First-principles data

crystal & symmetry & system & experiment & functional & remark & calculated smallest direct gap [eV] \\
\hline
GaAlAsSb & No. 156 & -1.6% uniaxial strain along [0001] & - & HSE06@PBE & - & 0.726 \\
wurtzite beryllium oxide & - & -1.5% uniaxial strain along [0001] & unstrained BeO (P63mc): band gap = 10.6 eV & HSE06@PBE & - & 9.547 \\
RbLi6BiO6 & No. 166 & - & - & mBJ & - & 2.676 \\
ordered CdSe0.5Te0.5 & No. 156 & on the lattice of Hg2SeTe & - & PBE0 & - & 1.446 \\
scandium nitride & No. 194 & - & ScN (rock-salt, Fm-3m): smallest direct gap = 2.1 eV & LDA (VWN) & - & 0.970 \\
ordered RuGe0.5Si0.5 & No. 4 & - & RuGe0.5Si0.5 (alloy, P213): band gap = 0.2 eV (electrical transport) & LDA & doubtful: the gap is so narrow that the bands may be crossed or inverted & 0.279 \\
ordered Cd0.5Zn0.5S & No. 156 & -1.2% biaxial strain in the (10-10) plane & - & PBE0@PBE & - & 2.934 \\
ordered Mg0.5Cd0.5Se & No. 160 & - & - & PBE0@PBE & - & 2.740 \\
Sn3SSeTe & P3m1 & - & - & r²SCAN & - & 0.303 \\
antimony triselenide & No. 62 & +1% uniaxial strain along [010] & unstrained Sb2Se3 (orthorhombic, Pnma): smallest direct gap = 1.17 eV (298 K) & HSE06@PBE & - & 1.240 \\
Rb2LiInCl6 & No. 123 & - & - & HSE06@PBE & - & 2.715 \\
Sc4InN5 & Immm & +3% biaxial strain in the (001) plane, other dimensions held & - & r²SCAN & - & 1.310 \\
Sc2InAlN4 & Cm & at 2.5 GPa & - & PBEsol0 & - & 3.355 \\
alpha-quartz silica & - & - & SiO2 (P42/mnm): optical gap = 8.75 eV (single crystal, 290 K, optical absorption threshold) & PBEsol+D3 & - & 6.117 \\
Ag5FCl4 & No. 139 & - & - & HSE06@PBE & - & 2.674 \\
ordered Sn0.75Si0.25O2 & No. 3 & on the lattice of Sn3GeO8 & - & HSE06@PBE & - & 2.971 \\
YScTa2O8 & No. 5 & - & - & r²SCAN & - & 4.412 \\
Pb2TiSnO6 & No. 123 & - & - & PBEsol & - & 1.802 \\
InGaAl2O6 & No. 146 & +1.5% uniaxial strain along [1-100] & - & HSE06@PBE & - & 4.685 \\
TiO2 & Pnma & - & TiO2 (anatase, I41/amd): smallest direct gap = 3.98 eV (experiment quoted from earlier work) & MS2 & - & 3.614 \\
MoSeTe & P-6m2 & -3% biaxial strain in the (0001) plane & - & B3LYP & - & 1.737 \\
PZT 50/50 & No. 99 & - & - & PBE & - & 1.995 \\
thallium(I) carbonate & No. 12 & +1.5% biaxial strain in the (010) plane & - & mBJ & - & 3.560 \\
ordered Mg0.4Zn0.6O & No. 44 & - & Mg0.4Zn0.6O (alloy, wurtzite, P63mc): optical gap = 4.35 eV (film, 298 K, approximate, excitonic absorption edge, barrier layers, optical transmittance) & PBE+D3(BJ) & - & 1.550 \\